With DFT (LDA), we obtain for Ti in Im-3m a ρ of 5.021 g/cc, a mean nearest-neighbour distance of 2.740 Å, a unit-cell edge length a of 3.164 Å and an avg. NN distance at the Ti site (8 neighbors) of 2.740 Å. In experiments on it, the density is 4.32 g/cm³ (β, high-temperature phase, measurement temperature unclear) and a = 3.307 Å (beta, bcc (W type), above 900 C). Calculations on Zn2SeTe in P3m1 with PET-OMat-S (machine-learned potential) yield a Voigt–Reuss–Hill shear modulus of 22.61 GPa, an E_Hill of 58.39 GPa, a single-crystal elastic constant C11 of 79.10 GPa, a single-crystal elastic constant C12 of 35.69 GPa, a single-crystal elastic constant C13 of 23.75 GPa and a single-crystal elastic constant C33 of 94.64 GPa. With DFT-PBE, we obtain for NiIn2 in I4/mcm (remark: doubtful) a density of states within about 0.2 eV of the Fermi energy of 0.461 states/eV per atom. With DFT-PBE, we obtain for cubic perovskite PbMoO3 in No. 221 a ρ of 8.995 g/cc, a mean nearest-neighbour distance of 2.175 Å, a unit-cell edge length a of 4.017 Å and an avg. NN distance at the Mo site (6 neighbors) of 2.009 Å. Experiment gives PbMoO3 (Pm-3m) a = 3.999 Å (neutron powder diffraction at room temperature). With LDA (VWN), we obtain for Sr2Pb2O3S in No. 42 an electron effective mass m* of 0.32 m_0. With DFT (r2SCAN), we obtain for Ba3MnO4F in C2/c a largest local magnetic moment (spin contribution) of 3.540 μ_B. With DFT-PBE, we obtain for MnP-type NiSi in Pnma (-0.5% uniaxial strain along [010]) a density of states within about 0.2 eV of the Fermi energy of 0.258 states/eV per atom, an E(ε) − E(0) of 0.087 meV per atom and a uniaxial stress (tension positive) of -0.472 GPa. With DFT-PBE, we obtain for PdPtCo2O4 in No. 10 (+1.5% (010) biaxial strain) a cell volume per atom of 11 Å³ per atom.